Within HSEsol, a neutral vacant carbon site (next to 4 C) in cubic GeC$_7$ in P$\bar{4}$3m, cubic (32-atom host supercell) is found to have a calculated largest gap near E$_F$ of 1.465 eV and a calculated HOMO-LUMO gap of 1.465 eV.
Phosphorus substituting for nitrogen in zinc-blende gallium nitride in F$\bar{4}$3m, cubic (on 1 of 27 sublattice sites) was studied in r²SCAN+rVV10, where its calculated largest gap near E$_F$ equals 1.726 eV and its calculated HOMO-LUMO gap equals 1.726 eV. In the lab, undoped GaN (cubic, F-43m) shows a band gap of 3.3 eV.
orthorhombic vanadium(III) oxychloride (VOCl) in Pmmn, orthorhombic (with +1.5% equibiaxial strain applied parallel to (001)) was studied in B3LYP, where its calculated largest gap near E$_F$ equals 2.584 eV, its calculated HOMO-LUMO gap equals 2.584 eV and its highest spin magnetic moment among all atomic sites equals 1.859 μ_B. Experimentally, VOCl (Pmmn) has an ordered moment of 1.3 μB (for V, roughly, at 2 K, by neutron diffraction, on a powder). Experimentally, unstrained VOCl (Pmmn) has a band gap of 2.1 eV.
Within WC, rhombohedral LiYSe$_2$ in R$\bar{3}$m, rhombohedral is found to have a calculated largest gap near E$_F$ of 1.463 eV and a calculated HOMO-LUMO gap of 1.463 eV.
Chlorine substituting for tellurium (next to 6 Ge) in trigonal ScGe$_2$SbTe$_5$ in P3m1, trigonal (doped with 5% chlorine) was studied in HSE06 hybrid DFT, where its calculated largest gap near E$_F$ equals 0.675 eV and its calculated HOMO-LUMO gap equals 0.000 eV.
Within HSE06 hybrid DFT, a neutral vacant oxygen site in orthorhombic chromium(III) oxychloride (CrOCl) in Pmmn, orthorhombic (24-atom host supercell) is found to have a calculated largest gap near E$_F$ of 1.685 eV, a calculated HOMO-LUMO gap of 1.685 eV, a total spin magnetic moment of the cell of 24 μ_B and a highest spin magnetic moment among all atomic sites of 2.928 μ_B. Experiment gives undoped CrOCl (Pmmn) a band gap of 2.8 eV.
Bismuth substituting for tin in monoclinic SnGe$_2$O$_6$ in C2/c, monoclinic (on 1 of 4 sublattice sites) was studied in PBE0+D3(BJ)-ATM, where its calculated largest gap near E$_F$ equals 2.071 eV, its calculated HOMO-LUMO gap equals 1.782 eV, its total spin magnetic moment of the cell equals 1 μ_B and its highest spin magnetic moment among all atomic sites equals 0.194 μ_B.
Within GGA-PBE, neutral antisite sulfur on the tungsten sublattice in a sheet of tungsten disulfide (WS$_2$) (36-atom host supercell) is found to have a calculated largest gap near E$_F$ of 0.607 eV and a calculated HOMO-LUMO gap of 0.495 eV.
Within mBJ, monoclinic GeSi$_2$N$_4$ in Pm, monoclinic is found to have a calculated largest gap near E$_F$ of 4.836 eV and a calculated HOMO-LUMO gap of 4.836 eV.
A neutral Si vacancy in SnSiO4 in C2221 (24-atom cell) was studied in r2SCAN meta-GGA, where its calculated largest gap near E$_F$ equals 1.226 eV and its calculated HOMO-LUMO gap equals 1.226 eV.
rhombohedral FeMg$_3$S$_8$ in R$\bar{3}$, rhombohedral was studied in LAK, where its calculated largest gap near E$_F$ equals 1.488 eV and its calculated HOMO-LUMO gap equals 1.488 eV.
Bi4Se3Te3 in Cm was studied in r²SCAN+rVV10, where its calculated largest gap near E$_F$ equals 0.311 eV and its calculated HOMO-LUMO gap equals 0.311 eV.